Cu2ZnSnSe4 (I-42m) by PBEsol+U → atomic volume 22.6 Å^3/atom; vs experiment: volume 22.93 Å³/atom (diffraction)